First-principles data

* BaSrNF [R3m], (11-20) surface, 7.7 Å film: PBEsol E_vac − E_CBM 1.45 eV
* ordered W0.5Mo0.5Si2 [Cmmm, orthorhombic], (010) surface, 15.6 Å thick film: LDA (remark: doubtful: it includes the strain energy of another functional's geometry) surface energy per unit area 2.76 J/m^2
* Pb3S2Se2Sn [Pmm2, orthorhombic]: SevenNet-0 (machine-learned potential) formation energy -0.52 eV per atom
* AsIn, (110) film, thickness of about 9 Å, with substitution of the outermost As by N: HSE06@PBE (remark: doubtful: the k-mesh, or the interpolation on it, may be too coarse) ionization potential (IP) 5.26 eV
* MoS2, sheet: PBEsol E_vac − E_CBM 4.36 eV
* AlGaIn3N5 [R3m, rhombohedral], neutral vacancy on the In sublattice (V_In) (site 2 of 3), 30-atom supercell: PBE calculated energy of the lowest unoccupied state relative to the highest occupied state 0.000 eV
* Ge4MnTa [C2/m, monoclinic], (100) surface, 4.1 Å thick film: PBEsol work function φ 4.59 eV
* ordered Sn0.5Ge0.25Si0.25 [Cm, monoclinic]: PBEsol lowest q = 0 optical phonon frequency ν_opt (minus sign if imaginary) 37.77 cm⁻¹
* C2MoTi [R-3m, rhombohedral]: PBE a-axis lattice constant 3.056 Å, unit-cell parameter c 15.13 Å
* Heusler Ga2IrLi, (110) surface, 6.4 Å thick film: LDA electronic density of states near the Fermi level (within about 0.2 eV) 0.361 states/eV per atom
* NbWS4 [Cm], sheet, 2 layers: r²SCAN+rVV10 work function φ 6.11 eV
* CdMg2O3 [I4/mmm, tetragonal], (110) surface, 6.7 Å thick film: PBEsol surface energy per unit area 0.68 J/m^2
* HfZrO4 [Cmmm], (100) surface, 3.5 Å film: rev-vdW-DF2 work function φ 6.14 eV
* ordered Zr0.5Ti0.5Si2 [C2/m, monoclinic], (001) surface, 21.7 Å thick film: PET-OMat-S (machine-learned potential) surface energy per unit area 1.54 J/m^2
* ordered GaSe0.75S0.25 [Imm2, orthorhombic], neutral Se self-interstitial (Se_i), 32-atom supercell: PBE0@PBE (remark: doubtful: the cells may differ in a second way, such as a distortion that only some of them made, so their differences needn't come from the stated change) calculated largest E_g near the Fermi energy 2.215 eV, calculated energy of the lowest unoccupied state relative to the highest occupied state 2.215 eV
* SSe2TeZr2 [P3m1, trigonal], Bi atom occupying a Se lattice site (Bi_Se) (site 4 of 4), substitution level 1/12: r²SCAN+D3(BJ) (remark: doubtful) electronic density of states near the Fermi level (within about 0.4 eV) 0.304 states/eV per atom
* CZn2 [P42/mnm, tetragonal]: PET-MAD-S 1.6 (machine-learned potential) modulus of rigidity (Hill average) 69.24 GPa, polycrystalline Young's modulus (Hill) 176.8 GPa, C11 169.7 GPa, C12 130.4 GPa, C13 77.37 GPa, C33 282.4 GPa
* HfN4TiZr2 [P2/m, monoclinic], Pb atom occupying a Zr lattice site (Pb_Zr) (site 2 of 2), substitution level 1/8: r²SCAN energy of substitution 7.56 eV
* P2Sb [P21/m, monoclinic]: PET-MAD-S 1.6 (machine-learned potential) (remark: doubtful: it includes the strain energy of another functional's geometry) formation energy 0.25 eV per atom
* MnFeNi [I4mm]: MEAM (force field) (remark: not the ground state) C44 69.67 GPa
* ordered In0.5Ga0.5Te, Hg atom occupying a Ga lattice site (Hg_Ga) in a sheet, substitution level 1/9: PBEsol work function φ 5.11 eV
* CdHgS2 [R3m], (11-20) surface, 6.2 Å film: HSE06@PBE E_vac − E_CBM 4.14 eV
* ZrTiN2 [R-3m]: LDA formation energy -2.14 eV per atom
* ZrMoN2 [P-6m2], neutral N vacancy, 36-atom cell, from the pure elements: LDA (remark: doubtful: it includes the strain energy of another functional's geometry) E_form 3.72 eV
* AuIrSn2Zr2 [R3m, rhombohedral], (11-20) surface, 4.5 Å thick film: r²SCAN ionization potential (IP) 4.17 eV
* MoNbW2 [Cmm2, orthorhombic], (010) surface, 6.7 Å thick film: revPBE work function φ 4.58 eV
* ordered Sr1.5Ca1.5Hg2 [Amm2, orthorhombic]: LDA electronic density of states near the Fermi level (within about 0.4 eV) 0.846 states/eV per atom
* InGa2AlAs4 [P1], Sn substituting for Ga (site 2 of 2), 1 in 8: LDA (remark: doubtful) energy of substitution 1.17 eV
* D023 Al3Zr [I4/mmm, tetragonal]: PBEsol atomic volume 17.1 Å³/atom; vs observed: volume = 17.28 Å³/atom (diffraction)
* Co2NiSi6 [Immm]: PBE electronic density of states near the Fermi level (within about 0.2 eV) 0.234 states/eV per atom
* NiSi4Ti [R-3m, rhombohedral], (11-20) surface, 3.6 Å thick film: vdW-DF-cx work function φ 4.15 eV
* CdHgS5Zn3 [R3m, rhombohedral]: SevenNet-0 (machine-learned potential) modulus of rigidity (Hill average) 20.67 GPa, polycrystalline Young's modulus (Hill) 55.68 GPa, C11 92.42 GPa, C12 45.03 GPa, C13 39.68 GPa, C33 112.2 GPa